crystal, symmetry, system, experiment, method, result
MgScTe2I, #119, -, -, DFT-PBEsol, average electron effective mass 0.63 m0
ZrNiGe2, #26, -, -, DFT-PBEsol, volume 16.1 Å^3/atom
Re2FeCu, #25, -3.6% axial strain in the [001] direction, -, DFT-PBEsol, net spin moment 0.33 μ_B/atom
ReMoO5, Cc, at 2 GPa, -, DFT-PBE, maximum distance from Re to its first-shell neighbors 2.058 Å; volume change -1.311 %
SnSrTi2O6, #123, -, -, MACE-MPA-0 (machine-learned potential), formation energy per atom -2.82 eV/atom
SnC, #186, under biaxial strain of +3% in the (0001) plane, -, HSE06@PBE, calculated minimum vertical band gap 1.166 eV
Ru3Rh, Pm-3m, -, -, optB86b-vdW, volume 13.6 Å^3/atom
LuNiAu12, #226, -, -, DFT-PBE, formation energy per atom -0.02 eV/atom
Ta2W3, #69, -, -, PET-MAD-S 1.6 (machine-learned potential), formation energy per atom -0.05 eV/atom
HgZn3S4, #6, external pressure of 4.5 GPa, -, PBE0@PBE, calculated minimum vertical band gap 3.152 eV
SnGe2, #187, under biaxial strain of +1% in the (0001) plane, -, GFN1-xTB (tight binding), E_strained − E_unstrained 1.775 meV per atom; average in-plane stress (σ_xx + σ_yy)/2 (tensile > 0) 1.143 GPa
Ga3AlN4, #156, +1.6% axial strain in the [0001] direction, "Ga3AlN4 (alloy, P63mc): band gap 3.95 eV (film, 106 nm, 300 K, spectroscopic ellipsometry)", GW (G₀W₀@PBEsol), calculated minimum vertical band gap 3.444 eV